PBEsol+D3 gives LiZn2GaS4 [I-42m] a hole conductivity effective mass (directional harmonic mean) of 0.525 m0.
DFT-PBEsol gives orthorhombic Zr2Cd3Ga [#69] a DOS within ~0.4 eV of EF of 0.603 states/eV per atom.
DFT-PBEsol gives Sr3Ag2Zn2Sb4 [P-3m1] a bulk modulus B of 48 GPa.
DFT-r2SCAN gives hexagonal CaLaPt2Ni6B2 [#191] (+1% biaxial strain parallel to (0001)) an average volume per atom of 13.7 Å^3/atom.
HISS predicts that orthorhombic C4H12Si [#62] has a computed bandgap of 7.93 eV.
DFT-PBEsol predicts that Fe2Co5Zn [I4/mmm] has a DOS within ~0.2 eV of EF of 0.916 states/eV per atom, a spin polarization P close to the Fermi level of -65.45 % and a largest single-site spin moment (m_max) of 2.707 Bohr magnetons.
In experiments on Co2B (I4/mcm), the net moment is 0.54 μB/atom (at a low temperature, by magnetometry, on a single crystal). DFT-PBEsol gives Co2B [I4/mcm] (spins alternating (001) planes) a total magnetic moment per atom of 0.00 Bohr magnetons per atom.
vdW-DF-cx gives orthorhombic HgZn4S3Se2 [#44] an effective mass of electrons of 0.11 m0.
DFT-HSE06 predicts that Magnéli phase W10O29 ([001], [010] shear strain component = +2.4%) (remark: doubtful: the cell isn't fully relaxed) has a DOS within ~0.4 eV of EF of 0.086 states/eV per atom, a total energy per atom referenced to zero strain of 0.811 meV atom⁻¹ and a shearing stress of 1.520 GPa.
PET-MAD-S 1.6 (machine-learned potential) gives tetragonal CaCuZn2Se4 [#121] (uniaxial strain ∥ [110]: +2.4%, transverse dimensions constant) a total energy per atom referenced to zero strain of 2.951 meV atom⁻¹ and a uniaxial stress (tension positive) of 1.576 GPa.
As measured, unstrained Mn3Ge (hexagonal, P63/mmc) has an ordered moment of 2 μB (for Mn, neutron diffraction). LAK predicts that hexagonal Mn3Ge [P63/mmc] (+1.5% uniaxial strain along [0001], other dimensions held) has a DOS within ~0.2 eV of EF of 0.682 states/eV per atom, a spin polarization P close to the Fermi level of -42.60 % and a largest single-site spin moment (m_max) of 3.668 Bohr magnetons.
r2SCAN+D3(BJ) gives monoclinic C11H7N [#4] a lattice constant a of 3.855 Å, a b of 13.48 Å, a unit-cell parameter c of 7.296 Å, a density ρ of 1.363 g/cm3, an average nearest-neighbor distance of 1.141 Å and a ∠(a, c) of the conventional cell of 100.2 deg.
optB88-vdW predicts that tetragonal ordered PbTe0.5S0.5 [#123] (remark: doubtful: the gap is so narrow that the bands may be crossed or inverted) has a computed lowest direct band-gap energy E_dir of 0.144 eV.
In the lab, Ar (fcc, Fm-3m) at ambient pressure shows a = 5.312 Å (4.2 K). In the lab, Ar (solid, Fm-3m) at ambient pressure shows a density of 1.65 g/cm³ (frozen solid). HSE06+D3 gives fcc argon (pressurized to 3 GPa) a lattice constant a of 4.863 Å, a density ρ of 2.308 g/cm3, an average nearest-neighbor distance of 3.438 Å, a d_min(Ar–first shell) of 3.438 Å, a longest Ar bond length in the first coordination shell of 3.438 Å and a volume strain εV of -32.40 %.
PBEsol+DMFT gives tetragonal ZrRuIr2 [#123] a max. long-lived d moment (PM state) of 0.203 Bohr magnetons, a maximum equal-time d-shell moment of 1.541 Bohr magnetons and a quasi-particle mass in units of the bare band mass of 1.104.
DFT-PBEsol gives tetragonal LaIrAl6 [#123] a formation enthalpy of -0.53 eV/atom.
PBEsol+DMFT predicts that VMo2TaSe8 [P3m1] (on the lattice of VMo2TaS8) has a computed bandgap of 0.00 eV.
rVV10 predicts that monoclinic C2H5N7O4 [#14] has a computed lowest direct band-gap energy E_dir of 2.123 eV.
MACE-MPA-0 (machine-learned potential) predicts that monoclinic Fe3MnNi8 [#12] (remark: without LO-TO splitting) has a maximum zone-center phonon frequency (no LO-TO splitting) of 283 cm⁻¹.
MACE-MPA-0 (machine-learned potential) predicts that TiCr2Ag9 [P4/mmm] has a Voigt–Reuss–Hill shear modulus of 26.23 GPa, an E_VRH of 71.51 GPa, an elastic stiffness c11 of 106.0 GPa, an elastic stiffness c12 of 77.57 GPa, an elastic stiffness c13 of 79.01 GPa and an elastic stiffness c33 of 101.0 GPa.
PET-OMat-S (machine-learned potential) gives rhombohedral ZnGaSbS [#160] a formation enthalpy of -0.37 eV/atom.
mBEEF gives monoclinic ordered Zr0.8Ti0.2N [#12] (lattice fixed to that of Zr4TiO5) a computed bandgap of 0.00 eV.
DFT (LDA) predicts that cubic TaRh3B [#221] (lattice fixed to that of HfRh3B) has a computed bandgap of 0.00 eV.
DFT-PBEsol gives Fe2ZnSi [P4/mmm] (+4.5% uniaxial strain along [001]) a lattice constant a of 2.723 Å, a unit-cell parameter c of 6.001 Å, a density ρ of 7.654 g/cm3, an average nearest-neighbor distance of 2.393 Å, a d_min(Zn–first shell) of 2.547 Å and a longest Zn bond length in the first coordination shell of 3.001 Å.